First-principles data

## L10 platinum manganese
AM05 results
μ_spin(Mn): 3.50 μ_B
experimental value: ordered moment 4.3 μB (for Mn, atomically ordered)

## C54 titanium disilicide (Fddd)
AM05 results
V/N: 13.7 Å^3/atom
experimental value: volume 14.14 Å³/atom (diffraction)

## cubic disodium tungstate
r2SCAN+D4 results
ΔEf: -2.36 eV/atom
experimental value: formation enthalpy -1545 kJ/mol, or -2.287 eV/atom (reaction calorimetry)

## 1T-chromium ditelluride
r2SCANh results
μ_spin(Cr): 3.22 μ_B

## potassium magnesium carbonate (R-3m)
revPBE+D3 results
V/N: 12.3 Å^3/atom

## 2H-tin(IV) sulfide (P-3m1)
r²SCAN results
V/N: 24.4 Å^3/atom

## K2Ce(PO4)2 (I41/amd)
r2SCAN+rVV10 results
calculated smallest direct gap: 1.86 eV
experimental value: K2Ce(PO4)2 (P21/c): band gap 2.46 eV (optical absorption)

## CsCl-type thallous bromide (Pm-3m)
BLYP results
remark: negative for an imaginary frequency, so the structure is unstable in this method
TO phonon frequency at Γ: -27.4 cm⁻¹
experimental value: zone-centre TO phonon 43 cm⁻¹ (table mostly at 300 K)

## Sc5Ga3 (P63/mcm)
r2SCAN0 results
net magnetization: 0.00 μB per atom

## W5B21 (P63/m)
vdW-DF-cx results
remark: in the model cell's axes, which needn't be the real crystal's
C11: 610 GPa
C12: 112 GPa
C13: 150 GPa
C33: 535 GPa
C44: 260 GPa
C66: 249 GPa

## CdCl2-type nickel dichloride (R-3m)
RPBE results
remark: it relaxed far from the starting structure; of the electrons alone, at long wavelengths
refractive index: 1.94
optical birefringence: 0.609

## Cs3Nb2AsSe11 (Cc)
PBEsol results
unit cell dimension a: 15.072 Å
cell parameter along the b axis: 13.870 Å
lattice constant c: 10.092 Å
angle between the a and c axes: 97.16 degrees